Computed values

compound  space group  system  experiment  functional  remark  calculated band gap [eV]
Ca3SbN  Pm-3m  +2% uniaxial strain along [110]  -  GLLB-SC  -  1.59
gallium nitride (GaN)  -  at a pressure of 8 GPa  GaN (wurtzite, P63mc) at ambient pressure: band gap 3.4 eV (optical)  GW (G₀W₀@PBE)  -  3.25
zinc-blende copper(I) bromide  -  -  band gap 2.94 eV (cubic, 293 K)  GW (G₀W₀@LDA)  -  1.38
IrNi3Si8  #166  +2.4% biaxial strain parallel to (0001)  -  GGA-PBE  -  0.00
magnesium silicide (Mg2Si)  #225  -  band gap 0.77 eV (antifluorite, 0 K, indirect)  AM05  doubtful: the gap is so narrow that the bands may be crossed or inverted  0.12
Hf3Ti3N4  #155  -  -  revTPSS  -  0.00
InGa3Se2S2  P3m1  +3% biaxial strain in the (0001) plane, other dimensions held  -  LDA  -  0.36
3C-aluminum nitride  -  -  band gap 5.34 eV (zincblende)  r²SCAN  -  3.94
WTaSe3Te  #156  uniaxial strain ε = -2.4% along [11-20]  -  LDA (VWN)  -  0.00
MgZnO2  #6  -0.75% biaxial strain parallel to (001)  Mg0.5Zn0.5O (alloy): band gap 4.5 eV (film, metastable solid solution)  LDA  -  1.82
SrSnTi2O6  #123  cell parameters taken from SrSnZr2O6  -  vdW-DF-C09  -  1.56
La3AgSnS7  P63  on the lattice of La3AgGeS7  -  GGA-PBE  -  2.02
Zn2SeTe  R3m  -  ZnSe0.5Te0.5 (alloy, F-43m): band gap 2.3 eV  HSEsol  -  1.31
Li2Ca2Mg2O5  #164  -  -  HSE06@PBE  -  6.05
BaLa3As3S  P-6m2  -  -  PBE0  -  1.94
trigonal tellurium  -  -0.75% biaxial strain parallel to (0001)  unstrained Te (P3121): band gap 0.33 eV (0 K, direct)  LDA  -  0.00